{"formula": "wurtzite AlAs", "case": "neutral As interstitial (As_i), 48 atoms per supercell", "xc": "PBE0", "remark": "doubtful", "calculated width of the largest electronic gap close to EF [eV]": 1.488, "measured": "undoped AlAs (zincblende, F-43m): band gap = 2.15 eV (300 K, indirect, excitonic gap, photoluminescence)"}
{"formula": "YCu", "case": "(110) surface slab, t ≈ 7 Å, outermost Y atoms replaced with Zn", "xc": "DFT-LDA", "DOS near EF (about ±0.2 eV) [states/eV per atom]": 0.613}
{"formula": "ordered Ba0.1Sr0.1Ca0.8", "sg": "P4/m", "case": "(110) face, 12.4 Å thick layer", "xc": "GGA-PBEsol", "surface energy γ [J m⁻²]": 0.57}
{"formula": "RbScO2", "sg": "P63/mmc", "case": "(11-20) surface, 6.6 Å film", "xc": "r²SCAN", "remark": "doubtful: it includes the strain energy of another functional's geometry", "surface energy γ [J m⁻²]": 0.76}
{"formula": "Ga2Al2GeO8", "sg": "C2/m", "xc": "HSE06@PBE", "calculated width of the largest electronic gap close to EF [eV]": 4.948, "calculated occupied-unoccupied gap [eV]": 4.948}
{"formula": "In3PAsSb", "sg": "Cm", "case": "(010) face, 6.6 Å thick layer", "xc": "optB86b-vdW", "remark": "doubtful: it includes the strain energy of another functional's geometry", "surface energy γ [J m⁻²]": 0.62}
{"formula": "Cs2SnF6", "sg": "P-3m1", "xc": "GGA-PBEsol", "ΔHf [eV atom⁻¹]": -2.79}
{"formula": "Remeika phase La3Co4Sn13", "case": "Zn on the Sn site (Zn_Sn) (12-fold site), 1/26 substitution", "xc": "GGA-PBE", "DOS near EF (about ±0.4 eV) [states/eV per atom]": 0.405}
{"formula": "scheelite-type ZrGeO4", "case": "(001) face, 5.3 Å thick layer", "xc": "GGA-PBEsol", "VBM depth below vacuum [eV]": 7.41}
{"formula": "GeSi3O8", "sg": "Pmmm", "xc": "DFT-LDA", "calculated width of the largest electronic gap close to EF [eV]": 3.759, "calculated occupied-unoccupied gap [eV]": 3.759}
{"formula": "ScTiN2", "sg": "Pmmn", "case": "(010) face, 4.4 Å thick layer", "xc": "DFT-LDA", "WF [eV]": 2.61}
{"formula": "WSSe", "sg": "P3m1", "xc": "r2SCAN+D3(BJ)", "calculated width of the largest electronic gap close to EF [eV]": 0.438, "calculated occupied-unoccupied gap [eV]": 0.438, "measured": "WSSe (P3m1): optical gap = 1.89 eV (film, 1 layer, 4 K, reflectance contrast and photoluminescence)"}